## MnP-type PdGe [Pnma]
DFT-PBEsol results
calculated density: 9.392 g/cm^3
mean distance to the closest neighbouring atom: 2.484 Å
unit-cell parameter a: 5.717 Å
unit-cell parameter b: 3.570 Å
cell parameter along the c axis: 6.205 Å
mean interatomic distance between germanium and its 8 nearest neighbouring atoms: 2.657 Å
lab value: a = 5.8, b = 3.5 Å (powder, X-ray diffraction, on the paper's own axes)

## (100) MoSi2-type Zr2Pd surface, slab thickness = 6.6 Å
EAM (force field) results
γ_surf: 1.60 J/m2

## Fe [Fm-3m]
DFT-PBEsol results
remark: doubtful
average volume per atom: 10.0 Å^3/atom
lab value: volume = 11.58 Å³/atom (diffraction)

## (110) Ti4CN3 surface [P4/mmm], slab thickness = 8.5 Å
DFT-PBEsol results
γ_surf: 1.55 J/m2

## ordered Sc2S1.5Se1.5, two-dimensional crystal
DFT-r2SCAN results
conduction band minimum below the vacuum level: 5.02 eV

## CoPt, (11-20)-cut slab, t_film ≈ 8 Å, surface ∥ parent {110}_cubic, outermost Co → Ni
DFT (LDA) results
mean distance to the closest neighbouring atom: 2.506 Å
geometric thickness (center to center of the outermost atoms): 6.547 Å
separation between a replacement atom and the closest atom in the rest of the thin film: 2.426 Å

## ordered Ga0.5Al0.5N [P3m1]
SevenNet-0+D3(BJ) (machine-learned potential) results
single-crystal elastic constant C44: 92.37 GPa
νH: 0.281
polycrystalline longitudinal sound velocity: 8.327 km/s
transverse wave speed cT in a polycrystalline solid: 4.599 km/s
Debye temperature from elastic constants: 687.3 K

## Rh [Fm-3m], (111) surface, 10.9 Å film
revPBE results
remark: doubtful: the k-mesh, or the interpolation on it, may be too coarse
DOS within ~0.2 eV of EF: 1.528 states/eV per atom

## HfZrGe2O8 [I-4], N_O center (site 1 of 2), substitution level 1/16
SevenNet-0 (machine-learned potential) results
substitution energy E_sub: 4.96 eV

## Ti2Si3C5 [P3m1], Sc_Ti center (site 1 of 2), substitution level 1/6
DFT-r2SCAN results
remark: doubtful
net μ_spin per cell: 0.440 μ_B
highest spin magnetic moment among all atomic sites: 0.068 μ_B

## SnSTe [P3m1], two-dimensional crystal, 1-layer-thick film
DFT (LDA) results
DOS within ~0.2 eV of EF: 0.390 states/eV per atom

## Ge2SnN4 [I-42d]
DFT-PBEsol results
remark: doubtful: it includes the strain energy of another functional's geometry
formation energy per atom: -0.06 eV atom⁻¹